Compound  Space group  Functional  Remark  Result  experiment
AlV3O9  C2/c  r²SCAN+rVV10  -  net magnetic moment μ 0.00 μB per atom  -
Cu6AlGe  Pmm2  DFT-r2SCAN  -  cell volume per atom 12.2 A^3/atom  -
SrTb2Se4  Pnma  DFT-r2SCAN  -  cell volume per atom 28.1 A^3/atom  -
CdSiN2  I-42d  DFT-r2SCAN  -  modulus of rigidity 96 GPa; Young's modulus 247 GPa  -
MAB phase Mn2AlB2  Cmmm  DFT-r2SCAN  -  modulus of rigidity 140 GPa; Young's modulus 313 GPa  shear modulus = 102 GPa (with 9 to 12 vol% of impurity phases, at 300 K, by resonant ultrasound spectroscopy, on a polycrystal), Young's modulus = 243 GPa (with 9 to 12 vol% of impurity phases, at 300 K, by resonant ultrasound spectroscopy, on a polycrystal)
K2CaP2O6  R-3m  DFT-HSE06  -  theoretical min. direct gap 7.04 eV  -
La4PtSe3  Cmmm  Boltzmann equation in r²SCAN+rVV10  without scattering by electrons; metallic, and in good metals electrons carry most of the heat; the lattice part leaves out scattering by electrons, so may be too high  r2SCAN Boltzmann-transport lattice thermal conductivity anisotropy (highest/lowest direction) at 300 K 1.22; lowest directional κ_L at 300 K (r2SCAN, phonon BTE) 7.89 W/(m K); average κ_L at 300 K (BTE, r2SCAN) 8.55 W/(m K)  -
ZrRh  Pnma  DFT-r2SCAN  -  ΔH_f -0.87 eV/atom  -